formula  symmetry  method  lattice parameter a [Å]  unit cell dimension b [Å]  lattice parameter c [Å]  observed
BiMn2O5  Pbam  r2SCAN0  7.555  8.483  5.714  a = 7.54, b = 8.534, c = 5.766 Å (diffraction, on the paper's own axes)